{"formula": "BiTeF", "sg": "P63mc", "case": "-2% biaxial strain in the (0001) plane", "xc": "AM05", "volume [Å³ per atom]": 27.4}
{"formula": "strontium titanium nickel arsenide (SrTiNiAs2)", "sg": "I-4m2", "xc": "r2SCAN meta-GGA", "remark": "without LO-TO splitting", "highest zone-center phonon frequency [cm⁻¹]": 316}
{"formula": "AgPdSn intermetallic", "sg": "Amm2", "case": "keeping the AgInSn lattice", "xc": "DFT (PBEsol)", "density of states within about 0.2 eV of the Fermi level [states/eV per atom]": 0.409, "mean Fermi velocity [10⁵ m/s]": 7.329, "Drude plasma energy (mean over directions) [eV]": 5.783, "resistivity times mean free path, ρλ (mean over directions) [10⁻¹⁶ Ω m²]": 13.10}
{"formula": "ordered K0.25Rb0.75IBr0.5Cl0.5", "sg": "P1", "xc": "HSE06 hybrid DFT", "remark": "doubtful", "hole mass (harmonic mean over directions) [m_e]": 2.398}
{"formula": "ordered TaGe0.5Si1.5", "sg": "P4/nmm", "xc": "r2SCAN meta-GGA", "formation energy [eV per atom]": -0.30}
{"formula": "ordered HfSi0.5Ge1.5N4", "sg": "C2/m", "xc": "SevenNet-l3i5 (machine-learned potential)", "volume [Å³ per atom]": 11.1}
{"formula": "Fe4Pt4AlGa", "sg": "P2/m", "xc": "DFT-LDA", "net magnetic moment [μB per atom]": 1.05}
{"formula": "NiAlGa", "sg": "Amm2", "case": "on the lattice of NiZnGa", "xc": "PET-OMat-S (machine-learned potential)", "lowest optical phonon at the zone centre (negative if imaginary) [cm⁻¹]": 81.29}
{"formula": "D019 Fe3Ga", "sg": "P6_3/mmc", "case": "(10-10) plane strained biaxially by -0.8%", "xc": "optB86b-vdW", "net magnetic moment [μB per atom]": 1.55}
{"formula": "CsCl-type FeSi", "case": "(001) plane strained biaxially by +3%", "xc": "DFT-LDA", "density of states within about 0.2 eV of the Fermi level [states/eV per atom]": 0.430, "energy relative to the unstrained cell [meV/atom]": 29.67, "mean in-plane stress, positive in tension [GPa]": 15.15}
{"formula": "yttrium platinum germanide (YPtGe)", "sg": "P6_3mc", "xc": "MACE-MPA-0 (machine-learned potential)", "elastic constant C44 [GPa]": 50.33, "Poisson's ratio (Hill average)": 0.328, "longitudinal speed of sound in a polycrystal [km/s]": 4.099, "transverse speed of sound in a polycrystal [km/s]": 2.072, "elastic Debye temperature [K]": 254.2}
{"formula": "YHfCu4 intermetallic", "sg": "P4/mmm", "xc": "HSE06 hybrid DFT", "remark": "doubtful: it includes the strain energy of another functional's geometry", "formation energy [eV per atom]": -0.14}
{"formula": "fergusonite LaNbO4", "sg": "C2/c", "case": "+1.6% [001] uniaxial strain", "xc": "WC", "computed smallest direct gap [eV]": 4.017, "lab value": "unstrained LaNbO4 (monoclinic fergusonite, C2/c): band gap = 4.35 eV (powder, UV-vis diffuse reflectance)"}
{"formula": "cesium sodium arsenide (CsNa2As)", "sg": "R3m", "xc": "DFT-LDA", "volume [Å³ per atom]": 33.9}
{"formula": "strontium tin chloride (SrSnCl6)", "sg": "Fm-3m", "xc": "GLLB-SC", "mean electron effective mass [electron masses]": 0.59}
{"formula": "2H-WSe2", "sg": "P63/mmc", "xc": "r2SCAN-L", "computed band gap [eV]": 1.07, "lab value": "band gap = 1.2 eV (2H)"}
{"formula": "Mo2BP", "sg": "P6_3/mmc", "xc": "r2SCAN meta-GGA", "density [g/cm³]": 7.551, "mean distance to the nearest neighbour [Å]": 2.285, "lattice constant a [Å]": 3.256, "lattice constant c [Å]": 11.20, "mean distance from the Mo site to its 6 nearest neighbours [Å]": 2.350}
{"formula": "calcium scandium antimonide (CaScSb)", "sg": "P4/nmm", "xc": "r2SCAN meta-GGA", "formation energy [eV per atom]": -0.96}
{"formula": "CdSbP", "sg": "C2", "case": "+1% [100] uniaxial strain", "xc": "HSE06 hybrid DFT", "computed band gap [eV]": 0.72}
{"formula": "BaAu2Ga2 intermetallic", "sg": "I4/mmm", "xc": "PET-OMat-S (machine-learned potential)", "formation energy [eV per atom]": -0.57}
{"formula": "Nb2CSe2", "sg": "R-3m", "xc": "HSE12s", "density of states within about 0.2 eV of the Fermi level [states/eV per atom]": 0.206}
{"formula": "InGaSe2", "sg": "Cc", "xc": "DFT (PBEsol)", "bulk modulus [GPa]": 27}
{"formula": "HfZr3Hg2", "sg": "P4mm", "case": "on the lattice of HfZr3Pt2", "xc": "DFT (PBEsol)", "lowest optical phonon at the zone centre (negative if imaginary) [cm⁻¹]": 75.86}
{"formula": "calcium lanthanum telluride (CaLa2Te3)", "sg": "P-3m1", "case": "+3.6% shear, axes [0001] and [1-100]", "xc": "r2SCAN meta-GGA", "remark": "without LO-TO splitting", "highest zone-center phonon frequency [cm⁻¹]": 185}